First-principles data

According to HSE06, calcium hexafluorosilicate in R-3m, no. 166 has a calculated bandgap energy of 9.85 eV.
At the HSE06 level, K3CoO4 in Pmma, no. 51 shows a calculated bandgap energy of 0.54 eV.
At the HSE06 level, Li2CO3 in Cc shows a calculated bandgap energy of 6.88 eV. When Li2CO3 (C2/c) is measured, the optical gap is 7.5 eV (roughly, between 7.1 and 7.6 eV by the onset's assumed shape, at 295 K, by reflection electron energy loss spectroscopy).
According to HSE06, InCuRb2Cl6 in Cmcm, no. 63 has a calculated bandgap energy of 0.47 eV.
At the HSE06 level, VKRb2Cl5 in P4/mmm, no. 123 shows a calculated bandgap energy of 3.94 eV.
At the HSE06 level, PdSeS in Pc, no. 7 shows a calculated bandgap energy of 1.16 eV. In the lab, PdSeS (PdS2 type) shows a band gap of 0.65 eV.
According to PBE, rhombohedral NiF3 in R-3c has a calculated bandgap energy of 0.39 eV.
At the HSE06 level, TlIO3 in R3m shows a calculated bandgap energy of 3.67 eV.